Task: estimate the DFT-r2SCAN result for beta-iron monoboride.
Answer: compression modulus 238 GPa
Measurements on FeB (Pnma) find a bulk modulus of 248 GPa (powder, X-ray diffraction in a diamond anvil cell to 24 GPa).

Task: estimate the r2SCAN+rVV10 result for Y7Pd2Te2 in Imm2.
Answer: compression modulus 65 GPa

Q: What does DFT-r2SCAN give for La4Mg7Ge6 in C2/m?
A: The compression modulus is 61 GPa.

Task: estimate the DFT-r2SCAN result for Pt2InSn2 in P63/mmc.
Answer: compression modulus 118 GPa